DFT results

Crystal & Symmetry & System & Functional & Remark & Result & lab value \\
\hline
monoclinic RuMgGe₂O₆ & C2/m, monoclinic & - & PBEsol & - & ΔHf -1.4 eV atom⁻¹ & - \\
tetragonal W₂V₂CN & I4̄m2, tetragonal & - & PBEsol & without LO-TO splitting & ω_max(Γ) 738 cm⁻¹ & - \\
cubic Ag₃TiS₄ & P4̄3m, cubic & - & PBEsol & - & lowest Γ-point phonon frequency excluding acoustic modes (imaginary reported as negative) 44.11 cm⁻¹ & - \\
monoclinic Al₃GaN₃As & Pm, monoclinic & - & r2SCAN & without LO-TO splitting & ω_max(Γ) 724 cm⁻¹ & - \\
tetragonal Cu₂BaSe₂ & I4/mmm, tetragonal & - & HSE06 & - & calculated direct gap Eg,dir 1.264 eV & Cu2BaSe2 (Pnma): band gap 1.63 eV (diffuse reflectance) \\
Na2CuAs & Cmcm & +1% uniaxial strain along [001] & r²SCANh & - & volume 21 Å^3/atom & - \\
Cd4PbS3Se2 & Imm2 & - & PBEsol & - & mh* (harmonic average over directions) 2.188 m₀ & - \\
Ta2NbGe2 & P4/mbm & - & MS-PBEl & - & volume 16 Å^3/atom & - \\